Within PET-OMat-S (machine-learned potential), Ta3Nb2C5 (tantalum niobium carbide) (No. 12) is found to have a volume of 11 Å³/atom.
Within r2SCAN, Y2Sc2AlInN6 (No. 10) is found to have an electron effective mass of 0.41 m_e.
Ba2Ti2N3F3 (Cm) was studied in PET-MAD-S 1.6 (machine-learned potential) (remark: without LO-TO splitting), where its highest zone-center phonon equals 856 cm-1.
Within HSE06, AgAlTe2 (I-42d) (+3% uniaxial strain along [100], other dimensions held) is found to have a computed band gap of 2.0 eV. In the lab, unstrained AgAlTe2 (chalcopyrite, I-42d) shows a band gap of 2.35 eV.
Within PBEsol, M'-YTaO4 (P2/c) (-2.25% biaxial strain in the (001) plane) is found to have a volume of 12 Å³/atom. Experiment gives unstrained YTaO4 (P2/c) a volume of 12.22 Å³/atom (diffraction).
Within PBE+U, Eu7Tl3C2 (Cmmm) is found to have a lattice constant a of 5.354 Å, a lattice constant b of 26.54 Å and a lattice constant c of 5.114 Å.
the Nb-Ru compound NbRu (No. 123) was studied in PBEsol, where its lattice constant a equals 3.030 Å, its lattice constant c equals 3.366 Å, its density equals 10.43 g/cm³ and its mean distance to the nearest neighbour equals 2.724 Å. In the lab, it shows a = 3.053, c = 3.408 Å (diffraction).
the Co-Pt-Pd-Mn compound CoPtPdMn (No. 47) was studied in LDA, where its density of states within about 0.4 eV of the Fermi level equals 1.233 states/eV per atom and its largest spin moment on one atom equals 3.353 μB.